Computed values

Formula & Symmetry & Case & Theory & Result & observed \\
\hline
Os3Al2Ge2Si & P-4n2 & temperature: 300 & DFT-r2SCAN & κL,c(300 K) from DFT (r2SCAN) + phonon BTE 2.01 W/m·K & - \\
ordered GaSb0.8P0.2 & I-4, #82 & temperature: 300 & DFT-r2SCAN & κL,c(300 K) from DFT (r2SCAN) + phonon BTE 18.36 W/m·K & - \\
Cs2MgSnTe4 & I-42m, #121 & temperature: 300 & r2SCAN+rVV10 & κL,c(300 K) from DFT (r2SCAN) + phonon BTE 1.53 W/m·K & - \\
Be2SSe2Zn & Imm2, #44 & temperature: 300 & DFT-r2SCAN & κL,c(300 K) from DFT (r2SCAN) + phonon BTE 22.90 W/m·K & - \\
BaGe2Te3Se2 & Fd-3m & temperature: 300 & r2SCAN+rVV10 & κL,c(300 K) from DFT (r2SCAN) + phonon BTE 0.38 W/m·K & - \\
ScGa3O5 & C2/m & temperature: 300 & DFT-r2SCAN & κL,c(300 K) from DFT (r2SCAN) + phonon BTE 9.45 W/m·K & - \\
SbSe2Tl & P2_1/c, #14 & temperature: 300 & r2SCAN+rVV10 & κL,c(300 K) from DFT (r2SCAN) + phonon BTE 0.41 W/m·K & - \\
chalcopyrite zinc silicon nitride & - & temperature: 300 & DFT-r2SCAN & κL,c(300 K) from DFT (r2SCAN) + phonon BTE 57.72 W/m·K & - \\
vanadyl phosphate (VO(PO4)) & C2, #5 & temperature: 300 & DFT-r2SCAN & κL,c(300 K) from DFT (r2SCAN) + phonon BTE 6.69 W/m·K & - \\
As3GaSnZn & Cm, #8 & temperature: 300 & r2SCAN+rVV10 & κL,c(300 K) from DFT (r2SCAN) + phonon BTE 17.49 W/m·K & - \\
As6O26Sr10 & P-3, #147 & temperature: 300 & DFT-r2SCAN & κL,c(300 K) from DFT (r2SCAN) + phonon BTE 1.02 W/m·K & - \\
ordered CsRb0.5K0.5HfMoN4 & P2_1, #4 & temperature: 300 & DFT-r2SCAN & κL,c(300 K) from DFT (r2SCAN) + phonon BTE 0.88 W/m·K & - \\
PtGe2O6 & P42/mnm & temperature: 300 & DFT-r2SCAN & κL,c(300 K) from DFT (r2SCAN) + phonon BTE 44.21 W/m·K; κL(isotopically pure)/κL(natural) − 1 (r2SCAN, 300 K) 3.4 % & - \\
ordered Mg0.5Cd0.5Sb & P2_12_12_1, #19 & temperature: 300 & DFT-r2SCAN & κL,c(300 K) from DFT (r2SCAN) + phonon BTE 1.87 W/m·K & - \\
Al6O12W & R-3, #148 & temperature: 300 & DFT-r2SCAN & κL,c(300 K) from DFT (r2SCAN) + phonon BTE 7.34 W/m·K & - \\
BeSnP2 & I-42d & temperature: 300 & DFT-r2SCAN & κL,c(300 K) from DFT (r2SCAN) + phonon BTE 33.18 W/m·K; κL(isotopically pure)/κL(natural) − 1 (r2SCAN, 300 K) 18.4 % & - \\
PdPtS2 & Pmmm, #47 & temperature: 300 & DFT-r2SCAN & κL,c(300 K) from DFT (r2SCAN) + phonon BTE 43.58 W/m·K & - \\
LaGeSbO6 & P312 & temperature: 300, grain: 20 & DFT-r2SCAN & κL,c(300 K) from DFT (r2SCAN) + phonon BTE 7.52 W/m·K & - \\
zinc-blende ZnPo & - & temperature: 300 & r2SCAN+rVV10 & κL,c(300 K) from DFT (r2SCAN) + phonon BTE 10.84 W/m·K & - \\
AgGe2O12Sc2Sr2V & I4_1/acd, #142 & temperature: 300 & DFT-r2SCAN & κL,c(300 K) from DFT (r2SCAN) + phonon BTE 2.00 W/m·K & - \\
Ag3Li3Lu6Mg20S32 & R32, #155 & temperature: 300 & DFT-r2SCAN & κL,c(300 K) from DFT (r2SCAN) + phonon BTE 1.52 W/m·K & - \\
MoO2S2Sn & P3m1, #156 & temperature: 300 & r2SCAN+rVV10 & κL,c(300 K) from DFT (r2SCAN) + phonon BTE 1.77 W/m·K & - \\
scandium(III) sulfide (Sc2S3) & C2/m, #12 & temperature: 300 & DFT-r2SCAN & κL,c(300 K) from DFT (r2SCAN) + phonon BTE 4.51 W/m·K & - \\
ordered CuMgHg1.5Cd0.5GaTe5 & C2, #5 & temperature: 300 & DFT-r2SCAN & κL,c(300 K) from DFT (r2SCAN) + phonon BTE 0.99 W/m·K & - \\
beta-cristobalite-type germanium dioxide & I-42d, #122 & temperature: 300 & DFT-r2SCAN & κL,c(300 K) from DFT (r2SCAN) + phonon BTE 7.99 W/m·K & GeO2 (P42/mnm): thermal conductivity 52.9 W/(m K) (film, 1100 nm, along c, 300 K, time-domain thermoreflectance) \\
lead pyrotantalate (Pb2Ta2O7) & Cmc2_1, #36 & temperature: 300 & DFT-r2SCAN & κL,c(300 K) from DFT (r2SCAN) + phonon BTE 1.40 W/m·K & - \\
CdGaInP4Sn & P222, #16 & temperature: 300 & r2SCAN+rVV10 & κL,c(300 K) from DFT (r2SCAN) + phonon BTE 26.53 W/m·K & - \\
ordered Ge0.5Si0.5O2 & Cmmm, #65 & temperature: 300 & DFT-r2SCAN & κL,c(300 K) from DFT (r2SCAN) + phonon BTE 68.05 W/m·K & - \\
tetragonal chalcocite (copper(I) sulfide) & - & temperature: 300 & DFT-r2SCAN & κL,c(300 K) from DFT (r2SCAN) + phonon BTE 0.91 W/m·K & Cu2S (phase not stated): thermal conductivity 0.00418 W/(cm K) (293.2 K) \\
AuGeTe3Tl & I422, #97 & - & DFT-r2SCAN & κL,c(300 K) from DFT (r2SCAN) + phonon BTE 0.30 W/m·K; cutoff MFP giving half of the total lattice thermal conductivity at 300 K by the BTE with the r2SCAN meta-GGA 13.4 nm; direction-averaged phonon thermal conductivity of the isotopically pure crystal at 300 K from the Boltzmann transport equation with r2SCAN 0.28 W/m·K; four-phonon scattering fraction for heat-carrying modes at 300 K from the Boltzmann transport equation with r2SCAN 15.0 %; largest eigenvalue of κ_lat (r2SCAN, phonon BTE, T = 300 K) 0.30 W/m·K & - \\
LiCu2VS4 & P-42m & temperature: 300 & DFT-r2SCAN & κL,c(300 K) from DFT (r2SCAN) + phonon BTE 3.88 W/m·K & - \\
Cs2RbAg2GaS4 & P21/c & temperature: 300 & r2SCAN+rVV10 & κL,c(300 K) from DFT (r2SCAN) + phonon BTE 0.32 W/m·K & - \\